PBEsol predicts that Ni1 Pt1 Si4 (P21212) has an elastic Debye temperature of 419.2 K.
BLYP+U+SOC predicts that Eu1 La1 Mg2 (Fm-3m) has a net moment of 1.84 μB/atom.
PBEsol gives Cl6 Cs1 I1 (R-3) (remark: doubtful) a mean electron mass of 1.15 m_e.
AM05 gives Cu1 O6 Pb2 Re1 (Fm-3m) a net moment of 0.04 μB/atom.
PBEsol predicts that Cu3 Pd1 Pt1 (Imm2) has a density of 12.70 g/cm³, a mean distance to the nearest neighbour of 2.511 Å, a lattice constant a of 2.672 Å, a lattice constant b of 3.656 Å, a lattice constant c of 13.17 Å and a mean distance from the Cu site to its 12 nearest neighbours of 2.607 Å.
PBEsol predicts that Au1 Cu1 In8 Ni2 (P422) has a bulk modulus of 87 GPa.
SCAN+rVV10 predicts that S4 Se2 V1 W2 (P3m1) (no spin) has a density of states within about 0.4 eV of the Fermi level of 0.257 states/eV per atom.
AM05 gives Ca8 H8 Se1 Te3 (C2/m) (remark: doubtful: it includes the strain energy of another functional's geometry) an energy of formation of -1.09 eV/atom.
r²SCAN-L gives TiPt3Zn2 (P4/mmm) a volume of 14.9 Å³/atom.
SOGGA gives platinum(II) sulfide (P63mc) (remark: doubtful: it relaxed to a cell whose proportions differ from the given one's by over 8%) a volume of 17.5 Å³/atom. In experiments on PtS (P42/mmc), the volume is 18.36 Å³/atom (diffraction).
PBEsol gives B3 Ba2 N6 Na1 Sr2 (Fmmm) a lowest optical phonon at the zone centre (negative if imaginary) of 53.46 cm⁻¹, a mean electronic relative permittivity of 4.378 and a long-wavelength refractive index (mean over directions) of 2.092.
GLLB-SC gives Cd1 I6 K2 Sn1 (R3) (+2% biaxial strain in the (0001) plane, other dimensions held) a mean electron mass of 0.39 m_e.